Simulation summary

1. hexagonal TiNbCN [P6̄m2, hexagonal]: DFT-PBEsol bulk elastic modulus 243 GPa
2. tetragonal V₂Ni₉Ge [P4/mmm, tetragonal], neutral Va_Ge defect, 48-atom cell, chemical potentials of the pure elements: MACE-MPA-0 (machine-learned potential) E_f 2.01 eV
3. V4W3Mn [P4/mmm], (110) surface, 6.4 Å film: r²SCAN+rVV10 work function φ 4.97 eV
4. trigonal PtAgBi₂(101̄0) slab [P3̄m1, trigonal], 11.5 Å thick film: v2-sregTM density of states N(E) averaged over approximately EF ± 0.2 eV 0.424 states/eV per atom
5. rhombohedral K₄BeAs₂ [R3̄m, rhombohedral]: DFT-r2SCAN lattice parameter a 5.674 Å, lattice constant c 25.87 Å [experimental value: a = 5.681, c = 25.8 Å (structure determination)]
6. cubic TaRuCoGa [F4̄3m, cubic]: DFT-PBEsol mean atomic volume 13.7 Å³ per atom
7. orthorhombic Cu₂InSn(001) slab [Pmmn, orthorhombic], 14.3 Å thick film: DFT-HSE06 computed energy gap 0.00 eV
8. cubic Pd₂AgSb(110) slab [Fm3̄m, cubic], 9.1 Å thick film: DFT-PBEsol work function φ 4.69 eV
9. rhombohedral HfNi₄Al₃ [R3̄m, rhombohedral], Si_Al defect (8-fold site), 1 out of 12: MACE-MPA-0 (machine-learned potential) substitutional energy 0.37 eV
10. rhombohedral CdIn₄As₄Se(112̄0) slab [R3m, rhombohedral], 6.5 Å thick film: DFT-PBEsol valence band maximum below the vacuum level 5.01 eV
11. rhombohedral Na₅HCl₄ [R3̄m, rhombohedral]: HSEsol computed energy gap 4.73 eV
12. tetragonal NbVCu₂Ge₄ [P4mm, tetragonal], Ta_V defect, 1 out of 4: DFT-HSE06 (remark: doubtful: the cell isn't fully relaxed) density of states N(E) averaged over approximately EF ± 0.4 eV 0.186 states/eV per atom
13. orthorhombic magnesium orthogermanate [Imma, orthorhombic]: DD-RSH-CAM computed largest eigenvalue gap in the neighborhood of the Fermi level 7.046 eV, computed E_gap (HOMO-LUMO) 7.046 eV [experimental value: Mg2GeO4 (spinel, Fd-3m): optical gap 5.1 eV (film, spectroscopic ellipsometry)]
14. orthorhombic Ru₂PtAl₃(010) slab [Cmmm, orthorhombic], 12.6 Å thick film: PET-OMat-S (machine-learned potential) surface energy σ 2.24 J/m²
15. ScRhCu2 [I4/mmm]: PET-OMAD-S (machine-learned potential) C44 79.51 GPa, Poisson's ratio (Hill) 0.325, longitudinal sound velocity vl (polycrystalline) 5.108 km/s, transverse wave speed cT in a polycrystalline solid 2.603 km/s, elastic-constant Debye temperature TD 362.8 K
16. orthorhombic AgAl₃(010) slab [Pmmn, orthorhombic], 4.0 Å thick film: optB88-vdW work function φ 4.30 eV
17. tetragonal Fe₂Ni₃Cu [P4/mmm, tetragonal]: DFT-PBEsol density of states N(E) averaged over approximately EF ± 0.4 eV 0.921 states/eV per atom, near-EF spin polarization -28.00 %, maximum atom-resolved spin moment 2.517 Bohr magnetons
18. monoclinic NbWPd₂Si₂(010) slab [P2₁/m, monoclinic], 5.5 Å thick film: DFT-r2SCAN mean nearest-neighbour distance 2.437 Å, vertical distance between the film's topmost and bottommost nuclei 4.074 Å, shortest interatomic distance d_min 2.336 Å
19. orthorhombic CoZnSnO₄ [Imma, orthorhombic], neutral Zn_Co defect, 28-atom supercell: DFT-PBEsol average outward breathing displacement of the defect's nearest neighbours 0.019 Å, max. displacement of host atoms 0.025 Å
20. orthorhombic ordered Cd₀.₇₅Hg₀.₂₅Se [Amm2, orthorhombic]: DFT-r2SCAN formation energy per atom -0.62 eV atom⁻¹
21. ZrO2 [Pca21], (110) surface, 7.3 Å film: DFT-HSE06 valence band maximum below the vacuum level 6.72 eV
22. cubic CrAl [Fd3̄m, cubic]: DFT-HSE06 computed largest eigenvalue gap in the neighborhood of the Fermi level 0.225 eV, computed E_gap (HOMO-LUMO) 0.225 eV, maximum atom-resolved spin moment 3.348 Bohr magnetons
23. skippenite (Bi₂Se₂Te) [R3̄m, rhombohedral], Ta_Bi defect, 1 out of 14: DFT-r2SCAN (remark: doubtful: it includes the strain energy of another functional's geometry) substitutional energy 0.64 eV
24. tetragonal Ga₂Se₂Te [I4₁md, tetragonal], Br_Se defect, 1 out of 16: DFT (LDA) (remark: doubtful: it includes the strain energy of another functional's geometry) substitutional energy 0.68 eV